Calculated properties

GaBN2 [P3m1], Pb substituting for Ga (site 1 of 3), 1 in 12
functional: DFT-LDA
remark: doubtful
theoretical maximum gap around the Fermi energy: 0.887 eV

Li5CuO2S [P4/mmm]
functional: RPBE+D3
theoretical maximum gap around the Fermi energy: 2.470 eV
theoretical energy gap between occupied and unoccupied states: 2.470 eV

ScZnInO4 [Imma], Ga_Sc defect, 1/4 substitution
functional: PBE0
theoretical maximum gap around the Fermi energy: 4.387 eV
theoretical energy gap between occupied and unoccupied states: 4.387 eV

SiO2 [P213], V_O⁰ defect (site 2 of 2), supercell size: 24 atoms
functional: HSE06 hybrid DFT
theoretical maximum gap around the Fermi energy: 7.179 eV
theoretical energy gap between occupied and unoccupied states: 7.179 eV
experiment: undoped SiO2 (P3221): optical gap 9.65 eV (low-loss EELS onset)